DFT results

LaBi2AlO6 in R3 by PW91 -> cell volume per atom 14.9 Å³/atom
TlGaSeTe in R3m by optB88-vdW -> cell volume per atom 31.7 Å³/atom
AuNi3Sn4 in P2/m by GGA-PBEsol -> cell volume per atom 18.0 Å³/atom
GdYSi4 in I-4m2 by GGA-PBEsol -> cell volume per atom 18.8 Å³/atom
ordered W0.5Mo0.5S3 in Amm2, under biaxial strain of +4.5% in the (001) plane by GFN1-xTB (tight binding) (remark: doubtful: it relaxed to a cell whose proportions differ from the given one's by over 8%) -> cell volume per atom 21.9 Å³/atom
VO2(B) in C2/m, +1% biaxial strain in the (100) plane by MACE-MPA-0 (machine-learned potential) -> cell volume per atom 12.2 Å³/atom; vs experimental value: unstrained VO2 (C2/m): volume 11.42 Å³/atom (diffraction)
alpha-Ta by r²SCAN -> cell volume per atom 18.1 Å³/atom; vs experimental value: volume 18.01 Å³/atom (diffraction)
Mn2CrCSi in I4/mcm by GGA-PBE -> cell volume per atom 10.7 Å³/atom
Al4PAs3 in Pmm2, +2% biaxial strain in the (001) plane by GFN1-xTB (tight binding) -> cell volume per atom 21.9 Å³/atom
Y4MgZnSe8 in F-43m, under an applied pressure of 0.5 GPa by GGA-PBE -> cell volume per atom 27.7 Å³/atom
Au2CuIn in P3m1 by PET-MAD-S 1.6 (machine-learned potential) -> cell volume per atom 17.9 Å³/atom
HfTaNbZrO8 in Cmm2, [100] axis strained uniaxially by +3% by PET-OMat-S (machine-learned potential) -> cell volume per atom 12.9 Å³/atom
LaBiCuS4 in I4mm, under an applied pressure of 15 GPa by GGA-PBEsol -> cell volume per atom 17.9 Å³/atom
Ca5CdO6 in Cm, [100] axis strained uniaxially by +0.75% by PET-OMAD-S (machine-learned potential) -> cell volume per atom 15.9 Å³/atom
HfSSe in P3m1 by rev-vdW-DF2 -> cell volume per atom 23.6 Å³/atom
MnRhPdSn in F-43m, under an applied pressure of 15 GPa by GGA-PBEsol -> cell volume per atom 14.3 Å³/atom
Au3Ag3Sn2 in Pm by PET-OMat-S (machine-learned potential) -> cell volume per atom 20.0 Å³/atom
Ti2CSi in Pmmn, under an applied pressure of 3 GPa by r²SCAN -> cell volume per atom 13.0 Å³/atom
InS in P63/mmc, starting from the NiAs-type structure by PBE+D3(BJ) -> cell volume per atom 22.0 Å³/atom; vs experimental value: InS (Pnnm): volume 23.29 Å³/atom (diffraction)
W4S3Se5 in Pm by GFN1-xTB (tight binding) -> cell volume per atom 18.0 Å³/atom
Fe in Fm-3m by r²SCAN (remark: doubtful) -> cell volume per atom 9.9 Å³/atom; vs experimental value: volume 11.58 Å³/atom (diffraction)
CaSO4 in F-43m by SevenNet-0 (machine-learned potential) -> cell volume per atom 25.8 Å³/atom; vs experimental value: CaSO4 (Cmcm): volume 12.73 Å³/atom (diffraction)
InLiO in P4222, under an applied pressure of 8 GPa by SevenNet-0 (machine-learned potential) (remark: doubtful: it relaxed to a cell whose proportions differ from the given one's by over 8%) -> cell volume per atom 14.6 Å³/atom
WC-type TaAs, under biaxial strain of +3% in the (0001) plane by optB88-vdW -> cell volume per atom 18.5 Å³/atom